r²SCAN predicts that LuMn$_6$Sn$_6$ (space group P6/mmm) has a maximum local magnetic moment of 3.61 μB, a volume magnetization μ$_{0M}$ of 0.00 T, a magnitude of the spin polarization at the Fermi level of 0.0 % and a lowest energy among non-FM spin configurations, referenced to FM of -8 meV per magnetic atom. When LuMn6Sn6 (P6/mmm) is measured, the ordered moment is 2.14 μB (for Mn, 2 K, neutron diffraction). GGA-PBE predicts that Pu$_3$Ru$_2$Hg (space group P4/mmm) has a formation energy from the elements of -0.16 eV atom⁻¹. optB86b-vdW gives RbAuI4 (space group P21/c) a mass density of 5.44 g/cm³ and a decomposition energy (negative if stable) of 5 meV per atom. r2SCAN+rVV10 predicts that NiMnTc$_2$O$_6$ (space group R$\bar{3}$) has a mass density of 6.34 g/cm³ and a cohesive energy of 5.52 eV atom⁻¹. HSE gives K2PtBr6 (space group P21/c) a calculated lowest direct bandgap of 2.38 eV. r2SCAN+U gives ZnCrF$_7$ (space group Imma) a mass density of 3.34 g/cm³ and a decomposition energy (negative if stable) of 13 meV per atom. r2SCAN+rVV10 gives ordered Rb$_{0.5}$Na$_{0.5}$MnP (space group P4/nmm) a maximum local magnetic moment of 3.81 μB, a volume magnetization μ$_{0M}$ of 0.00 T and a lowest energy among non-FM spin configurations, referenced to FM of -507 meV per magnetic atom. GGA-PBE predicts that sodium orthotitanate (space group P$\bar{1}$) has a formation energy from the elements of -2.02 eV atom⁻¹. r²SCAN gives NiCo2SiS4 (space group I-42m) a formation energy from the elements of -0.51 eV atom⁻¹. r²SCAN gives calcium imide (space group Pnma) a mean atomic volume of 11.3 Å3/atom. r²SCAN predicts that WFeC (space group Pnma) has a formation energy from the elements of 0.22 eV atom⁻¹. r²SCAN gives EuGeN (space group P4/nmm) a total magnetic moment per atom of 2.24 Bohr magnetons per atom.